First-principles data

cubic yttrium hydride oxide (F-43m, no. 216); an estimate of Ce³⁺'s light (PBEsol ΔSCF and a learned potential's force constants, scaled to measurement); estimated Ce³⁺ 5d→4f emission energy: 2.25 eV